Computed values

Al₂PAs (space group P3m1, No. 156) by LDA → computed E_g^dir 1.734 eV
2H-MoTe₂ by HSE → computed E_g^dir 1.498 eV; vs measured: smallest direct gap 1.06 eV (roughly, as the A exciton's energy, at an unstated temperature, by spectroscopic ellipsometry, on exfoliated multilayer flakes)
YC₆ (space group P6₃/mmc, No. 194), neutral Vac_C, 42-atom cell by vdW-DF → density of states N(E) averaged over approximately E_F ± 0.4 eV 0.215 states/eV per atom
IrTi₃Si₄ (space group Pm, No. 6) by LDA → formation energy per atom -0.7 eV per atom
SnTiS₄(110) slab (space group Imma, No. 74), 10.2 Å film by HSE → EA 5.2 eV
Zn₃SSeTe (space group P3m1, No. 156) by PBE+D3(BJ) → CBM effective mass 0.12 m₀
Ti₇C₃N₄ (space group R3m, No. 160), S_N (site 3 of 4), 25% S by r²SCAN → a-axis lattice constant 3.068 angstrom, cell parameter along the c axis 54.23 angstrom, average distance from the impurity site to the 6 nearest atoms 2.514 angstrom, lattice volume change on a per-atom basis 7.834 %
CrPS₄ (space group C2/m, No. 12) by LDA → largest atomic spin magnetic moment 2.597 μ_B; vs measured: ordered moment 2.8 μB (for Cr, give or take 0.1, at 3 K, by neutron diffraction, on a powder)